Formula  Space group  System  Method  Remark  Result  measured
black P  Cmce  Ge on P's site  HSE06  -  transition level below conduction band (0/-1) 0.51 eV  -
V2Mo3Cr2  C2/m  -  r2SCAN + SOC  -  orbital moments (spins along [−0.56 0 1], V) -0.020 μB; orbital moments (spins along [−0.56 0 1], Cr) -0.011 μB; orbital moments (spins along b, Cr) -0.011 μB  -
Co13Ir2  P-1  193Ir Mössbauer spectrum  r2SCAN  -  quadrupole splitting (Ir) -0.45 mm/s; field gradient Vzz (Ir) -2.87 ×10²¹ V/m²; field gradient's asymmetry (Ir) 0.32  -
cesium nickel sulfide (Cs2Ni3S4)  P63/mmc  N replacing S (N_S), 4e site (0, 0, 0.15)  HSE06  -  transition level above valence band (0/-1) 1.48 eV; transition level below conduction band (0/-1) 0.90 eV  -
manganochromite (manganese(II) chromite)  -  -  r2SCAN  -  Curie Weiss temperature -243 K  Curie-Weiss temperature -270 K (spinel)
GeO2 (germanium(IV) oxide)  Ama2  at T = 300 K  r2SCAN  -  lattice thermal conductivity (a) 6.4 W/(m K); lattice thermal conductivity (b) 5.6 W/(m K); lattice thermal conductivity (c) 12 W/(m K)  GeO2 (P42/mnm): thermal conductivity 52.9 W/(m K) (film, 1100 nm, along c, 300 K, time-domain thermoreflectance)
ordered K0.5Na0.5O2  P2/c  -  r2SCAN  -  electron mass (along c) 9.0 m_e; electron mass (along b) 13 m_e  -
orthorhombic lanthanum borate (101)/cubic carbon(100) interface  -  -  r2SCAN+rVV10  -  interface dipole -1.74 eV  -
CrNb2Se4  C2/m  -  r2SCAN + SOC  -  orbital moments (spins along [0.32 0 1], Cr) -0.004 μB; orbital moments (spins along [0.32 0 1], Nb) -0.003 μB; orbital moments (spins along b, Cr) 0.008 μB  -
rhombohedral lanthanum aluminium oxide  R-3c  complex formed by Mg replacing Al and Mg replacing Al (Mg_Al–Mg_Al)  HSE06  the host may rearrange around Mg_Al–Mg_Al(+2); a level of Mg_Al–Mg_Al may be missing; shallow levels aren't counted  highest stable charge 2 e  -
Sr2GaAsTe5  Cmc21  -  r2SCAN+rVV10 shifted to the HSE06 gap  -  direct absorption at 589 nm 31 per μm  -
SrZrSe3 (strontium zirconium selenide)  Pnma  -  HSE06 + SOC  -  undoped Seebeck coefficient (c, 300 K) 132 μV/K  -
barium titanate/LaLu0.25Al0.75O3 heterojunction on a (001) SrTiO3 substrate  -  -  a dielectric-dependent hybrid + SOC  -  hole barrier from the first layer into the second 0.161 eV  -
orthorhombic germanium monosulfide (100) covered by β-BiF3(100)  -  -  r2SCAN+rVV10 with HSE06 band edges  this method missed its lab check  conduction offset (film less substrate) 0.82 eV  -
YMn2CP  Cmcm  -  r2SCAN + SOC  -  orbital moments (spins along a, Mn) 0.006 μB; orbital moments (spins along b, Mn) 0.015 μB  -
SrLaGaO4  I4mm  N on O's site, site 4b at 0 0.5 0.15, in the growth that favours it most  r2SCAN with HSE06 band edges  -  formation energy with Fermi level at valence band top (charge +2) -0.41 eV  -
ordered Zr0.75Ti0.25N  R-3m  neutral Ti vacancy (V_Ti), μ_Ti at the Ti-rich limit  r2SCAN  ends as Zr on Ti's site beside a vacancy of Zr  change of net moment 0.0 μB  -
BiMnO3 (bismuth manganese trioxide)  C2/c  -  PBE0  -  lattice constant a 9.590 Å; lattice constant b 5.660 Å; lattice constant c 9.898 Å; cell angle β 111.43 degrees  a = 9.569, b = 5.602, c = 9.879 Å (single crystal, 4.8 K, single-crystal X-ray diffraction, on the paper's own axes)
cesium uranium titanium sulfide (Cs2U2TiS6)  C2/m  -  HSE06  -  calculated band gap 0.38 eV  -
glassy Sb7Se72Te21  -  -  r2SCAN with HSE06's shift  -  calculated Tauc gap 1.213 eV; refractive index at 1550 nm 3.080  -
SrCa2Zn  Pnma  -  r2SCAN  -  field gradient Vzz (Sr) -2.99 ×10²¹ V/m²; field gradient's asymmetry (Sr) 0.81; quadrupole coupling size (Sr) 22.0 MHz; highest NQR line (Sr) 3.47 MHz; field gradient Vzz (Ca) 1.91 ×10²¹ V/m²; field gradient's asymmetry (Ca) 0.22  -
francium cobalt chloride (Fr2CoCl5)  I4mm  -  r2SCAN+U+rVV10  -  magnetisation 0.087 T  -
rubidium plutonium osmium oxide (Rb2Pu3OsO12)  P-1  189Os Mössbauer resonance  r2SCAN  -  quadrupole coupling (Os) 10.12 mm/s; field gradient Vzz (Os) 14.2 ×10²¹ V/m²; field gradient's asymmetry (Os) 0.32  -
HfNb2Au  P4mm  -  r2SCAN  -  field gradient Vzz (Hf) 6.08 ×10²¹ V/m²; quadrupole coupling size (Hf) 496 MHz; highest NQR line (Hf) 106 MHz; field gradient Vzz (Au) -21.5 ×10²¹ V/m²; field gradient's asymmetry (Au) 0.00  -